Simulation summary

r2SCAN meta-GGA predicts that ordered Ga0.375Al0.625N (P3m1) (P3m1 site ordering, fraction of unlike pairs = 12%) (remark: doubtful: it includes the strain energy of another functional's geometry) has a formation energy of -1.31 eV per atom.
PBE+U gives Co2TcO4 (Imma) an atomic volume of 11.3 Å³ per atom.
DFT (PBEsol) predicts that Cd2PI (R3m) (+2% uniaxial deformation along [1-100]) has a mean transverse normal strain of -0.656 %.
DFT (PBEsol) gives LaGa2 (P6/mmm) (at the lattice parameters of LaCu2) (remark: without LO-TO splitting) a highest phonon wavenumber at q = 0 (without LO–TO splitting) of 258 cm^-1.
PET-OMat-S+D3(BJ) (machine-learned potential) gives ordered Mg0.25Zn0.75O (Pmm2) (+1.6% uniaxial deformation along [100]) an atomic volume of 12.1 Å³ per atom.
DFT (PBEsol) gives SnPbSe2 (R-3m) a formation energy of -0.49 eV per atom.
As measured, LaB2O4Cl (P-1) at ambient pressure has a volume of 13.53 Å³/atom (diffraction). DFT (PBEsol) predicts that LaB2O4Cl (P-1) (pressure: 12 GPa) has an atomic volume of 11.7 Å³ per atom.
DFT (PBEsol) predicts that Ba2ZrPbO6 (P4/mmm) (+3% uniaxial deformation along [001]) has a strain energy of 8.841 meV atom⁻¹ and a uniaxial stress (+ tensile, − compressive) of 6.226 GPa.
r2SCAN meta-GGA gives Nb4TiN5 (I4/mmm) (remark: doubtful) a density of states within about 0.2 eV of the Fermi energy of 0.420 states/eV per atom.
Measurements on H2SeO4 (P212121) find a = 4.623, b = 8.181, c = 8.542 Å (diffraction, on the paper's own axes) and a density of 2.95 g/cm³ (given as specific gravity). r2SCAN+D3(BJ) predicts that H2SeO4 (P212121) has a cell parameter a of 4.567 Å, a b-axis length of 8.073 Å, a length of lattice vector c of 8.221 Å, a volumetric mass density of 3.177 g/cm3 and an average nearest-neighbor distance ⟨d_NN⟩ of 1.260 Å.
Experimentally, unstrained Cs2RbBiF6 (Fm-3m) has a volume of 22.96 Å³/atom (diffraction). r2SCAN meta-GGA predicts that Cs2RbBiF6 (Fm-3m) (-0.8% equibiaxial strain in (001)) has an atomic volume of 23.3 Å³ per atom.
PBE+D3 predicts that LiTl3Ga3Bi (P4mm) (remark: doubtful) has a density of states within about 0.2 eV of the Fermi energy of 0.261 states/eV per atom.
DFT (PBE) predicts that ordered Sn0.25Ge0.25Si0.5O2 (Pm) (+1% equibiaxial strain in (010)) has a cell parameter a of 4.460 Å, a b-axis length of 2.876 Å, a length of lattice vector c of 9.075 Å, a volumetric mass density of 5.357 g/cm3, an average nearest-neighbor distance ⟨d_NN⟩ of 1.868 Å and a minimum first-shell coordination distance d_min of O of 1.827 Å.
r2SCAN meta-GGA gives RhCuAl4 (Cmmm) a longest Al bond length in the first coordination shell of 3.002 Å.
PET-MAD-S 1.6 (machine-learned potential) gives LiAgCl2 (I41/amd) (remark: without LO-TO splitting) a highest phonon wavenumber at q = 0 (without LO–TO splitting) of 270 cm^-1.
DFT (PBE) gives dizinc stannate (Zn2SnO4) (Pbam) (+0.5% equibiaxial strain in (001)) (remark: doubtful) a hole eff. mass (directional harmonic avg.) of 2.598 m_e.
PBE+U predicts that SrNiInF7 (C2/c) has a net spin moment of 0.20 Bohr magnetons per atom.
r2SCAN meta-GGA predicts that Ge4SSe2Te (Pm) (-2% biaxial strain in the (001) plane) has a computed E_gap of 0.31 eV.
DFT (PBE) predicts that SiGe7 (P-43m) has a formation energy of 0.02 eV per atom.
DFT (PBE) gives ordered SrZr0.5Ti0.5O3 (Fm-3m) a formation energy of -3.22 eV per atom.
r2SCAN meta-GGA predicts that W2TaGeSi5 (Cm) has a density of states within about 0.2 eV of the Fermi energy of 0.241 states/eV per atom.
GFN1-xTB (tight binding) predicts that GeSi9 (Cm) (-2% uniaxial strain along [010]) has a hole eff. mass (directional harmonic avg.) of 0.288 m_e, a strain energy of 3.478 meV atom⁻¹ and a uniaxial stress (+ tensile, − compressive) of -2.538 GPa.
DFT (PBEsol) predicts that FeCoF4 (Cmmm) has a net spin moment of 0.24 Bohr magnetons per atom.
When Zr0.5Ti0.5Se2 (P2/m) is measured, the volume is 23.13 Å³/atom (diffraction). MACE-MPA-0 (machine-learned potential) predicts that ordered Zr0.5Ti0.5Se2 (P-4m2) has an atomic volume of 22.7 Å³ per atom.
DFT (PBE) predicts that LaRuSi (P4/nmm) (remark: without LO-TO splitting) has a highest phonon wavenumber at q = 0 (without LO–TO splitting) of 347 cm^-1.
DFT (PBE) gives Ti3MoN2 (C2) a cell parameter a of 5.907 Å, a b-axis length of 8.633 Å, a length of lattice vector c of 4.163 Å, a volumetric mass density of 5.896 g/cm3 and an average nearest-neighbor distance ⟨d_NN⟩ of 2.028 Å.
DFT (PBE) gives ordered VGe0.5Sn0.5 (P3m1) a density of states within about 0.2 eV of the Fermi energy of 1.123 states/eV per atom and a mean magnitude of the group velocity on the Fermi surface of 3.023 10⁵ m/s.
DFT (PBEsol) gives Ag5InSnSb (Pmm2) (+1.5% equibiaxial strain in (001)) (remark: doubtful) a cell parameter a of 4.912 Å, a b-axis length of 6.274 Å and a longest Sn bond length in the first coordination shell of 3.137 Å.
MACE-MPA-0 (machine-learned potential) predicts that CoAgAl2 (P4/mmm) (uniaxial strain ∥ [001]: +2%, transverse dimensions constant) (remark: without LO-TO splitting) has a highest phonon wavenumber at q = 0 (without LO–TO splitting) of 323 cm^-1.
DFT (PBEsol) gives ZrAg3B2 (P6/mmm) a formation energy of 0.48 eV per atom.
As measured, Co2Ge (hexagonal, P63/mmc) at ambient pressure has a band gap of 0 eV (metallic, no gap). DFT-LDA gives hexagonal dicobalt germanide (pressure: 5 GPa) a computed E_gap of 0.00 eV.
PET-MAD-S 1.6 (machine-learned potential) gives Ga4AlP5 (I-4) a formation energy of -0.56 eV per atom.